Simulation summary

Formula & Symmetry & Method & Formation enthalpy [eV atom⁻¹] & experiment \\
\hline
Li$_3$Sb$_2$(PO$_4$)$_3$ & P2$_1$/c & r²SCAN & -2.21 & - \\
RbAc$_4$Sb$_3$S$_2$ & R3m & r2SCAN+rVV10 & -1.72 & - \\
Hf$_2$TaO$_5$N & P2$_1$/c & HSE & -3.07 & - \\
TiTaNbC$_3$ & Imm2 & DFT-LDA & -0.80 & - \\
Zn$_{15}$Ni$_{13}$Mn$_2$O$_{30}$(OH)$_2$ & Cm & r2SCAN+U & -1.43 & - \\
Sm2MnRhO6 & P21/c & r2SCAN+U & -2.74 & - \\
Ag$_2$HfO$_3$ & P6$_3$22 & r²SCAN & -1.93 & - \\
niobium diboride (NbB$_2$) & C2/m & r²SCAN & -0.57 & NbB2 (P6/mmm): formation enthalpy -0.867 eV/atom (298 K) \\
Ni$_5$Ir$_2$Al$_5$Si$_3$ & R3m & r²SCAN & -0.63 & - \\
Ni$_3$Sb & Pm-3m & r²SCAN & -0.09 & Ni3Sb (δ, Pmmn): formation enthalpy -75.3 kJ/mol \\
AuI & P3221 & HSE06+D3 & 0.05 & AuI (P42/ncm): formation enthalpy 0 eV/atom (powder, 298.15 K, evaluated thermochemical table) \\
ordered Hg$_{0.25}$Zn$_{2.75}$Ga$_{0.5}$Al$_{0.5}$S$_4$Cl & P-4 & r2SCAN+rVV10 & -1.03 & - \\